SrO (strontium oxide) (P4/nmm) by DFT-LDA -> average volume per atom 15.3 Å3/atom; vs experiment: SrO (Fm-3m): volume = 17.18 Å³/atom (diffraction)
SrAl₂SnO₆ (I4̄2m) by SevenNet-0 (machine-learned potential) -> average volume per atom 10.7 Å3/atom
CuSbF₂Cl₂ (Pmn2₁) by PBE+D3(BJ) -> average volume per atom 18.3 Å3/atom
ZrTiO4 (Pmn21), -1% biaxial strain in the (001) plane by GGA-PBEsol -> average volume per atom 18.7 Å3/atom
CoGe₂ (cobalt digermanide) (Cmce) by DFT-LDA -> average volume per atom 13.7 Å3/atom
GaB₃SbAs₃ (R3m), ordered Cm structure with 50% unlike-atom pairs by GGA-PBEsol -> average volume per atom 16.9 Å3/atom
Cu₄Ti₃Al (Im3̄m) by EAM (force field) -> average volume per atom 14.6 Å3/atom
gray tin (tin), at a pressure of 1.5 GPa by GGA-PBE -> average volume per atom 35.8 Å3/atom; vs experiment: Sn (Fd-3m) at ambient pressure: volume = 34.19 Å³/atom (diffraction)
SbAlSe₂Te (R3m) by PBE+D3(BJ) -> average volume per atom 25.3 Å3/atom
InGaSbAs (Cm) by DFT-LDA -> average volume per atom 27.8 Å3/atom
rock salt lanthanum monosulfide (Fm3̄m), at a pressure of 1 GPa by r2SCAN+D4 -> average volume per atom 24.9 Å3/atom; vs experiment: LaS (Fm-3m) at ambient pressure: volume = 25.08 Å³/atom (diffraction)
body-centered cubic silver by PET-OMat-S (machine-learned potential) -> average volume per atom 17.9 Å3/atom; vs experiment: Ag (Fm-3m): volume = 17.06 Å³/atom (diffraction)
PdAu (R-3m), +1.2% uniaxial strain along [1-100] by GGA-PBEsol -> average volume per atom 15.8 Å3/atom
As2AlB3N6 (P3m1) by GFN1-xTB (tight binding) -> average volume per atom 10.8 Å3/atom
LuNiP (P6₃/mmc) by GGA-PBE -> average volume per atom 16.0 Å3/atom
Al₆P₅As (R3) by SevenNet-0 (machine-learned potential) -> average volume per atom 21.3 Å3/atom
perovskite SrBiO₃, biaxially strained by +4.5% in the (001) plane by GGA-PBEsol -> average volume per atom 16.3 Å3/atom; vs experiment: unstrained SrBiO3 (P21/c): volume = 15.38 Å³/atom (diffraction)
Cd4S3Se (Pmm2), -0.8% biaxial strain in the (001) plane by GGA-PBEsol -> average volume per atom 25.5 Å3/atom
Pt₄GeSi₃ (P2₁/m) by GGA-PBE -> average volume per atom 15.9 Å3/atom
tetragonal barium peroxide (I4/mmm), uniaxial strain ∥ [110]: +3% by r²SCAN -> average volume per atom 16.9 Å3/atom; vs experiment: unstrained BaO2 (I4/mmm): volume = 16.52 Å³/atom (diffraction)
B3 aluminum phosphide by GFN1-xTB (tight binding) -> average volume per atom 21.5 Å3/atom
rhombohedral barium titanate (R3m), biaxially strained by +1.6% in the (101̄0) plane by rigid-ion Morse (force field) (remark: doubtful) -> average volume per atom 13.1 Å3/atom; vs experiment: unstrained BaTiO3 (R3m): volume = 12.84 Å³/atom (diffraction)
SnZnO₂ (P3m1) by vdW-DF-C09 -> average volume per atom 15.0 Å3/atom
Ag2BrI (C2/m) by GGA-PBE -> average volume per atom 27.2 Å3/atom